Simulation summary

| Crystal | Space group | Functional | Lattice constant a [Å] | Lattice constant b [Å] | Lattice constant c [Å] | expt. |
|---|---|---|---|---|---|---|
| orthorhombic MgAg<sub>2</sub>CrF<sub>7</sub> | Imma, #74 | PBE+U | 7.393 | 10.44 | 7.841 | a = 7.275, b = 10.313, c = 7.706 Å (powder, on the paper's own axes) |